CoAuCu$_2$Sn$_4$ [P2/m, No. 10] was studied in PBE, where its density of electronic states g(E) within roughly 0.2 eV on either side of the Fermi level equals 0.485 states/eV per atom. Within PBE, MnOs$_4$C$_2$P [I4/mcm, No. 140] is found to have an enthalpy of formation of 0.37 eV/atom. Sr2TiIrO6 [P4/mbm] was studied in PBE, where its enthalpy of formation equals -2.38 eV/atom. Within PBE, ScAl$_3$O$_6$ [Cm, No. 8] (-0.5% biaxial strain in the (100) plane) is found to have a V/N of 9.9 Å³ per atom. Within PBE+D3(BJ), LaOBiSe$_2$ [P4/nmm, No. 129] is found to have a crystal density of 7.023 g/cm^3, a mean nearest-neighbor separation of 2.602 angstrom, a lattice parameter along the a axis of 4.111 angstrom, a c lattice constant of 14.60 angstrom and an average distance from the Se site to its first coordination shell of 2.885 angstrom. When it is measured, a = 4.157, c = 14.107 Å (powder). Within PBE+D4, LiPO$_2$H$_2$ [C2/m, No. 12] is found to have a directionally averaged hole effective mass (harmonic mean) of 4.122 m_e. Ti [P6/mmm, No. 191] (at 4 GPa) was studied in rev-vdW-DF2 (remark: without LO-TO splitting), where its top zone-centre optical mode equals 223 cm⁻¹. Mg3Zn5O8 [Pm] (Pm order with 42% unlike pairs) was studied in SevenNet-l3i5 (machine-learned potential), where its enthalpy of formation equals -1.89 eV/atom.